Calculated properties

formula  space group  system  expt.  functional  V/N [Å³ per atom]
MgCu4Sn  F-43m  -0.75% uniaxial strain along [110]  -  PET-OMAD-S (machine-learned potential)  14
ordered InP0.8Sb0.2  R3m  +1% biaxial strain in the (11-20) plane  -  GFN1-xTB (tight binding)  28
orthorhombic YBa2Cu3O7  -  +1% biaxial strain in the (001) plane  unstrained YBa2Cu3O7 (Pmmm): volume = 13.24 Å³/atom (diffraction)  PBEsol  13
GeSi2N4  Pm  -  -  PET-MAD-S 1.6 (machine-learned potential)  11
B2 CoTi  Pm-3m  -  -  r2SCAN  13
Cu (copper)  -  -  volume = 11.81 Å³/atom (diffraction)  r2SCAN  11
CaPd2Ge2  I4/mmm  +3% biaxial strain in the (001) plane  -  PBEsol  19
wurtzite zinc(II) selenide  -  -0.5% uniaxial strain along [0001]  unstrained ZnSe (P63mc): volume = 22.39 Å³/atom (diffraction)  PBEsol  22
Fe2C  Pnnm  -1.5% biaxial strain in the (100) plane  -  PBEsol  9
SrMg3  P6_3/mmc  -  -  MACE-MPA-0 (machine-learned potential)  30
InGa2P3  Imm2  -  -  PET-MAD-S 1.6 (machine-learned potential)  22
TiW4  C2/m  -  -  EAM (force field)  16
La2CdS4  Fd-3m  -  -  MACE-MPA-0 (machine-learned potential)  29
La3Si2  P4/mbm  at 1 GPa  -  LDA  26
cinnabar-type cadmium(II) telluride  P3_121  -  CdTe (F-43m): volume = 34.01 Å³/atom (diffraction)  r2SCAN+D3(BJ)  31
cubic Laves phase HfV2  -  -  volume = 16.80 Å³/atom (diffraction)  SevenNet-l3i5 (machine-learned potential)  16